First-principles data

- trigonal Al2GaN3 (P3m1), V_{Al}^× (site 1 of 2), 24-atom cell: GGA-PBEsol (remark: doubtful: the moment doesn't fit the electron count, so bands are partly filled on this k-mesh) total magnetization of the cell 1.85 μB, largest local spin magnetic moment μ_spin 0.413 μB
- orthorhombic Ti2NbHfO8 (Cmm2): r2SCAN meta-GGA (remark: doubtful) electronic DOS in a window of about ±0.4 eV centered on the Fermi energy 0.296 states/eV per atom, spin polarization around the Fermi energy 70.10 %
- trigonal Cd2MgSeTe2 (P3m1), (11-20) slab, 8.9 Å film: MACE-MPA-0 (machine-learned potential) surface energy γ 0.19 J/m2
- tetragonal ordered Hf0.75Ti0.25C (P4/mmm): GGA-PBEsol frequency of the lowest Γ-point optical mode (negative values denote imaginary frequencies) 111.6 cm-1
- orthorhombic Ti2NbHf2C5 (Imm2), (010) slab, 8.9 Å film: r2SCAN meta-GGA work function 3.95 eV
- monoclinic ordered Ta0.5Nb0.5VSe5 (Cm): DFT-LDA (remark: doubtful: the gap is so narrow that the bands may be inverted) hole effective mass (harmonic mean over directions) 1.586 m0
- rhombohedral Al2GaLuO6 (R3), V_{O}^× (site 1 of 2), 40-atom cell: DFT-LDA calculated maximum bandgap in the neighbourhood of the Fermi energy 3.113 eV, calculated HOMO-LUMO energy gap ΔEHL 3.113 eV
- tetragonal PdLi2H4 (I4/mmm), (101) slab, 11.0 Å film: GGA-PBE slab thickness between the outermost nuclei 9.206 Å, closest atom–atom distance 1.643 Å
- hexagonal ZrN (zirconium(III) nitride) (P6_3/mmc): GGA-PBEsol cell length a 3.170 Å, c 5.642 Å, calculated density 7.117 g/cc, ⟨dNN⟩ 2.311 Å, closest atom–atom distance 2.311 Å [experiment: ZrN (Fm-3m): density = 7290 kg/m³ (theoretical, fully dense)]
- tetragonal Ta2Si (ditantalum silicide) (I4/mcm), (101) slab, 7.7 Å film: GGA-PBE work function 4.15 eV
- zinc rhodate spinel: WC (remark: doubtful: it includes the strain energy of another functional's geometry) ΔEf -0.91 eV atom⁻¹
- monoclinic zinc tungsten oxide: SevenNet-l3i5 (machine-learned potential) cell volume per atom 11.6 Å^3/atom [experiment: volume = 11.07 Å³/atom (293 K, diffraction)]
- cubic Cu (copper) (Fm-3m), Cu_{i}^×, 27-atom cell: GGA-PBEsol maximum host-atom displacement Δr_max 0.336 Å
- ordered Zr0.5Ti0.5Si, (100) film, about 8 Å thick (on the ordered crystal's own axes), with Nb for the outermost Ti: WC electronic DOS in a window of about ±0.2 eV centered on the Fermi energy 0.660 states/eV per atom
- Au3Zn (P-6m2): GGA-PBE electronic DOS in a window of about ±0.4 eV centered on the Fermi energy 0.304 states/eV per atom
- TaNbN2 (P-6m2), (11-20) surface, 8.8 Å film: GGA-PBEsol electronic DOS in a window of about ±0.2 eV centered on the Fermi energy 0.536 states/eV per atom
- Ba3Sr3GaBiO2 (P-4m2), neutral Ba vacancy (14-fold site), 30-atom cell: GGA-PBE mean outward displacement of first-shell atoms from the defect site 0.067 Å, maximum host-atom displacement Δr_max 0.611 Å
- monoclinic NiCo3Si4 (P2_1): GGA-PBE closest atom–atom distance 2.294 Å
- ZrSnTe4 (C2/m): vdW-DF electronic DOS in a window of about ±0.4 eV centered on the Fermi energy 0.460 states/eV per atom
- gamma-titanium monoaluminide (P4/mmm), (110) slab, 6.0 Å film: LDA (VWN) electronic DOS in a window of about ±0.2 eV centered on the Fermi energy 1.333 states/eV per atom
- orthorhombic Al2GaPAs2 (Imm2): GGA-PBE cell volume per atom 22.6 Å^3/atom
- Ga2Al3P3As2 (Imm2), neutral P interstitial, 30-atom cell, from the pure elements: SevenNet-0 (machine-learned potential) E_f 2.08 eV
- chalcopyrite copper indium disulfide: SevenNet-l3i5+D3(BJ) (machine-learned potential) ΔEf -0.55 eV atom⁻¹ [experiment: formation enthalpy = -221.7 kJ/mol]
- LiAlO2 (P41212): GGA-PBEsol hole effective mass (harmonic mean over directions) 2.511 m0
- orthorhombic CrSBr (chromium thiobromide) (Pmmn): MS2 magnetic moment per atom 1.00 Bohr magnetons per atom [experiment: saturation moment per atom = 0.9167 μB (orthorhombic layered van der Waals, single crystal, in a saturating field, magnetization)]
- tetragonal ordered HfNiSi0.5Ge0.5 (P-4m2): GGA-PBE cell volume per atom 16.4 Å^3/atom
- t-hafnium(IV) oxide, (100) slab, 19.5 Å film: DFT-LDA ⟨dNN⟩ 2.029 Å, slab thickness between the outermost nuclei 18.07 Å, closest atom–atom distance 1.990 Å
- monoclinic ordered Ge2.5Si0.5N4 (Pm), Al_{Ge} (site 3 of 5), 20% Al: GGA-PBEsol cell length a 8.056 Å, b-axis length 3.047 Å, c 8.005 Å, doped-site bond distance d_avg, averaged over the 4 nearest neighbours 1.857 Å, change in cell volume per atom 0.728 %
- 1T-hafnium(IV) sulfide (P-3m1), sheet, 1 layer: r2SCAN+D3(BJ) electron affinity (EA) 5.04 eV
- CdZnSSe (P3m1), (11-20) surface, 4.1 Å film: r2SCAN meta-GGA (remark: doubtful: it includes the strain energy of another functional's geometry) surface energy γ 0.25 J/m2
- Ag3Zn, (111) film, about 9 Å thick, with Pt for the outermost Ag: GGA-PBE work function 5.17 eV
- MoO2Br2 (molybdenum dioxydibromide), Cl_{O} (site 2 of 2) in a sheet, 25% Cl: GGA-PBE total magnetization of the cell 1 μB